Calculated properties

ordered Sn0.5Ge0.25Si0.25 (Pmm2), uniaxial [001] strain of +0.5%
functional: PBE
a-axis length: 4.279 Å
b: 4.339 Å
c lattice constant: 6.222 Å
density ρ: 4.861 g/cm³
mean NN distance: 2.588 Å
shortest center-to-vertex distance in the Ge coordination polyhedron: 2.517 Å

α-CsPbI3 (Pm-3m)
functional: PBE
K0: 15 GPa
measured: CsPbI3 (Pnma): bulk modulus 14 GPa (powder, synchrotron XRD in a diamond anvil cell)

Ti2LaKO6 (P4/mmm)
functional: PBEsol
remark: doubtful
lowest Γ-point phonon frequency excluding acoustic modes (imaginary reported as negative): 24.34 cm^-1

Sn (Fm-3m)
functional: rev-vdW-DF2
K0: 43 GPa
measured: Sn (I41/amd): bulk modulus 52 GPa

PtLi2 (P6_3/mmc)
functional: optB88-vdW
average volume per atom: 14 Å3/atom
measured: PtLi2 (P6/mmm): volume 13.52 Å³/atom (diffraction)

Hg6S5Te (P3m1)
functional: Stillinger-Weber (force field)
single-crystal elastic constant C44: 19.47 GPa

α-CoSO4, ferromagnetic (001) planes stacked antiferromagnetically
functional: r2SCAN+rVV10
largest atomic spin magnetic moment: 2.720 Bohr magnetons
measured: CoSO4 (CrVO4 type, Cmcm): ordered moment 3.3 μB (for Co)

ordered Cd0.5Hg0.5S (P-4m2), uniaxial [110] strain of +1%
functional: Stillinger-Weber (force field)
lowest Γ-point phonon frequency excluding acoustic modes (imaginary reported as negative): 102.2 cm^-1

ordered Hf0.5Ti0.5O2 (Pc), uniaxial [001] strain of -1.5%
functional: PET-OMat-S (machine-learned potential)
average volume per atom: 11 Å3/atom

ordered Ge0.5Si0.5O2 (Imm2), at 5 GPa
functional: PBE
average electron effective mass: 0.62 m_e

In3ScBi2N6 (C2)
functional: HSE06
computed E_gap: 1.1 eV

V2H (I41/amd), -3% biaxial strain in the (001) plane, other dimensions held
functional: PBE
density of states within about 0.4 eV of the Fermi energy: 0.662 states/eV per atom